DFT results

BiSbSeTe2, sheet, +2% biaxial strain in its plane; DFT (PBE); theoretical minimum direct energy gap: 0.996 eV
ZnHgCd4S6 [Cm], under 3 GPa; DFT (PBE); theoretical minimum direct energy gap: 0.890 eV
MgZn3O4 [I-42m], +2.4% biaxial strain in the (001) plane, other dimensions held; PBE0@PBE; theoretical minimum direct energy gap: 3.642 eV [lab value: MgZn3O4 (alloy, P63mc): band gap 3.83 eV (film, optical absorption)]
ordered GaTe0.5Se0.5 [P3m1], uniaxial strain ∥ [11-20]: -1.6%; PBE+D4; theoretical minimum direct energy gap: 0.240 eV [lab value: GaTe0.5Se0.5 (alloy, monoclinic, C2/m): band gap 1.8 eV (nanostructure, photoluminescence)]
BNT (NaBiTi2O6) [P4mm]; DFT (PBEsol); theoretical minimum direct energy gap: 2.393 eV [lab value: Bi0.5Na0.5TiO3 (rhombohedral perovskite, R3c): band gap 3.3 eV]
InTe [P63/mmc], +1.5% uniaxial strain along [11-20], other dimensions held; PBE0; theoretical minimum direct energy gap: 1.388 eV [lab value: InTe (P63/mmc): band gap 2.1 eV (film, 1 layer, scanning tunnelling spectroscopy)]
orthorhombic perovskite sodium metatantalate [Pnma]; HSE06@PBE; theoretical minimum direct energy gap: 4.514 eV [lab value: band gap 4.0 eV (perovskite, powder, solid-state synthesis at 850 °C)]
pyrophanite (manganese metatitanate) [R-3], -4.5% isotropic strain within the (0001) plane; hybrid DFT (HSE06); theoretical minimum direct energy gap: 2.777 eV; max. atomic spin moment m_s: 4.440 μ_B [lab value: unstrained MnTiO3 (R-3): ordered moment 4.6 μB (for Mn, neutron diffraction)]